Calculated properties

Calculations on SrP2O6 (C2/m) with PET-MAD-S 1.6 (machine-learned potential) (remark: without LO-TO splitting) yield a highest zone-center phonon of 1025 cm-1. Calculations on Pt5Pb (Cmmm) (on the lattice of Pt5Ga) with PET-OMAD-S (machine-learned potential) (remark: without LO-TO splitting) yield a highest zone-center phonon of 210 cm-1. With SevenNet-l3i5 (machine-learned potential), we obtain for SnIrF6 (R-3) (remark: without LO-TO splitting) a highest zone-center phonon of 524 cm-1. Calculations on Zn2Hg2Se3Te (P3m1) with DFT-PBEsol (remark: without LO-TO splitting) yield a highest zone-center phonon of 220 cm-1. With DFT-PBEsol, we obtain for chalcopyrite ZnSnP2 (I-42d) (remark: without LO-TO splitting) a highest zone-center phonon of 350 cm-1. With hybrid DFT (HSE06), we obtain for LiZnGe (F-43m) (remark: without LO-TO splitting) a highest zone-center phonon of 436 cm-1. With DFT-PBEsol, we obtain for Zr$_{2}$RuSi$_{2}$ (zirconium ruthenium silicide) (Immm, no. 71) (uniaxial strain ε = +0.5% along [001]) (remark: without LO-TO splitting) a highest zone-center phonon of 447 cm-1. Calculations on RuAl$_{2}$ intermetallic (Fm$\bar{3}$m, no. 225) with DFT (LDA) (remark: without LO-TO splitting) yield a highest zone-center phonon of 331 cm-1. With rVV10, we obtain for PS2 (C2) (remark: without LO-TO splitting) a highest zone-center phonon of 469 cm-1. With MACE-MPA-0 (machine-learned potential), we obtain for Nb$_{4}$Rh$_{4}$SbAs$_{3}$ (P$\bar{4}$3m, no. 215) (remark: without LO-TO splitting) a highest zone-center phonon of 201 cm-1. With DFT (r2SCAN), we obtain for NaBa2CsCl6 (R3) (remark: without LO-TO splitting) a highest zone-center phonon of 219 cm-1. With DFT (r2SCAN), we obtain for TaNb$_{2}$N$_{3}$ (tantalum niobium nitride) (Imm2, no. 44) (remark: without LO-TO splitting) a highest zone-center phonon of 594 cm-1. With PET-MAD-S 1.6 (machine-learned potential), we obtain for ordered ScZn$_{0.75}$Mg$_{0.25}$ (R$\bar{3}$m, no. 166) (remark: without LO-TO splitting) a highest zone-center phonon of 279 cm-1. With DFT-PBEsol, we obtain for ZnCd2STe2 (I-4m2) (remark: without LO-TO splitting) a highest zone-center phonon of 245 cm-1. Calculations on B$_{2}$PN (I$\bar{4}$2d, no. 122) with DFT (r2SCAN) (remark: without LO-TO splitting) yield a highest zone-center phonon of 930 cm-1. Calculations on MoP (P-6m2) (-3% biaxial strain in the (11-20) plane) with HSE03 (remark: without LO-TO splitting) yield a highest zone-center phonon of 450 cm-1. Measurements on unstrained MoP (P-6m2) find a highest zone-centre phonon of 409 cm⁻¹ (single crystal, Raman at room temperature).